Computed values

Crystal & Space group & System & Method & Remark & V/N [A^3/atom] & lab value \\
\hline
SiC & Imm2 & +0.75% biaxial strain in the (010) plane & Tersoff (force field) & doubtful: it relaxed to a cell whose proportions differ from the given one's by over 8% & 10.4 & unstrained SiC (R3m): volume = 10.33 Å³/atom (diffraction) \\